Formula; Symmetry; System; Functional; Remark; Result; measured
BaTaO3; #221; -; hybrid DFT (HSE06); doubtful: it includes the strain energy of another functional's geometry; E_form -2.97 eV/atom; -
NiPtO4; #164; 3 + 3 superlattice; rVV10; -; atomic volume 11.1 Å³/atom; -
TiPt2Se6; #148; -; HSE06+D3; -; calculated energy gap 1.10 eV; -
RbKAgP; Ama2; -; hybrid DFT (HSE06); -; "cell length a 6.110 Å; b 7.840 Å; length of lattice vector c 10.15 Å; density 3.600 g/cm3; average nearest-neighbor distance ⟨dNN⟩ 2.944 Å; average distance between Ag and its 2 nearest neighbours 2.451 Å"; -
Y2SnGe; #12; 4 + 4 superlattice; r²SCAN+D3(BJ); doubtful: it includes the strain energy of another functional's geometry; E_form -0.95 eV/atom; -
FeRuN4; #10; 1 + 1 superlattice; WC; -; DOS within ~0.4 eV of EF 0.686 states/eV per atom; -
KAuAl2O4; #187; 1 + 1 superlattice; DFT (r2SCAN); doubtful; hole effective mass (harmonic mean over directions) 3.611 mₑ; -
In4HgSeTeS; #10; 1 + 1 superlattice; BEEF-vdW; -; DOS within ~0.4 eV of EF 0.349 states/eV per atom; -
GaTeSiAs; -; isolated sheet, two layers, parallel, Te over Si; rev-vdW-DF2; -; bilayer binding energy 0.292 J m-2; -
Mo2W2Ir2PtAg; #25; 1 + 1 superlattice; SG4; -; E_form -0.10 eV/atom; -
Fe2CoNi2Ir7; #35; 2 + 2 superlattice; HSEsol; -; "DOS within ~0.4 eV of EF 0.579 states/eV per atom; DOS spin polarization near EF 6.05 %; maximum local spin moment 3.461 μB"; -
IrSn4; Ccce; -; WC; -; DOS within ~0.4 eV of EF 0.374 states/eV per atom; -
Sn3SSeTe; #44; -; PET-OMat-S (machine-learned potential); -; E_form -0.36 eV/atom; -
L12-ordered CoPt3; -; -; rVV10; -; atomic volume 15.1 Å³/atom; volume = 14.06 Å³/atom (diffraction)
Pt2Ni; #139; -; SevenNet-l3i5 (machine-learned potential); -; E_form -0.02 eV/atom; -
YLu; P-3m1; 2 + 2 superlattice; DFT (r2SCAN); -; DOS within ~0.4 eV of EF 1.554 states/eV per atom; -
LaCoCuSi2; #129; -; PET-OMat-S (machine-learned potential); -; atomic volume 16.6 Å³/atom; -
AgF2; #71; -; PBEsol+D3; -; DOS within ~0.4 eV of EF 0.681 states/eV per atom; -
TiW; Pm-3m; -; PET-MAD-S 1.6 (machine-learned potential); -; atomic volume 16.0 Å³/atom; -
Sc2C3N6; #12; -; DFT (r2SCAN); -; E_form -0.86 eV/atom; -
MgAgP; #129; -; DFT-LDA; -; calculated energy gap 0.00 eV; -
NbS2H; -; isolated sheet, two layers, turned 180°, S over Nb; HSE03; -; IP 6.71 eV; -
Cs2AuCuTeSe; #8; 1 + 1 superlattice; DFT (PBEsol); -; "polycrystalline shear wave velocity 1.017 km s⁻¹; ΘD (elastic) 99.84 K"; -
Sc2Se3; -; sheet, two layers, turned 180°, Se over a deeper Se; N12-SX; -; calculated energy gap 2.29 eV; -